First-principles data

With HSE06+D3, we obtain for a sheet of YHBrI [P63mc] (2 layers) a distance between the outermost atomic planes of 11.57 Å and an avg. interlayer spacing of 7.577 Å. With DFT-r2SCAN, we obtain for Ir2SrBa3O9 [P-3m1] a calculated electronic band gap of 0.00 eV. Calculations on a neutral gallium-site vacancy (site 1 of 3) in AlGaAs2 [P3m1] (48-site supercell) with DFT-r2SCAN (remark: doubtful: the moment doesn't fit the electron count, so bands are partly filled on this k-mesh) yield a cell spin magnetic moment of 1.11 μB and a largest atomic spin magnetic moment of 0.259 μB. Calculations on a neutral indium self-interstitial in InScY2N4 [Pmm2] (32-site supercell) with r2SCAN+D3(BJ)-ATM yield a calculated largest eigenvalue gap in the neighborhood of the Fermi level of 1.056 eV and a calculated E_LUMO − E_HOMO of 0.000 eV. With DFT-r2SCAN, we obtain for the (100) facet of Zn2Co5Fe [I4/mmm] (5.9-Å-thick slab) (remark: doubtful: it includes the strain energy of another functional's geometry) a surface energy γ of 2.15 J m-2. With SOGGA11, we obtain for Cu4Ga3YO8 [C2/m] (remark: doubtful: it includes the strain energy of another functional's geometry) an excess enthalpy over a mechanical mixture of P63/mmc YCuO2 and P63/mmc GaCuO2 of 82.69 meV per atom. With DFT-HSE06, we obtain for a neutral cadmium-site vacancy in SnCd2Pb2Se5 [C2/m] (30 atoms per supercell, pure elements as reference) (remark: doubtful: it includes the strain energy of another functional's geometry) an energy of formation of 1.23 eV. Calculations on a lead substitutional on copper in chalcopyrite CuBS2 (substituted fraction x = 1/8) with DFT-r2SCAN yield a calculated largest eigenvalue gap in the neighborhood of the Fermi level of 0.803 eV and a calculated E_LUMO − E_HOMO of 0.000 eV. As measured, CuBS2 (I-42d) has an optical gap of 3.61 eV (at an unstated temperature, by diffuse reflectance, on a powder).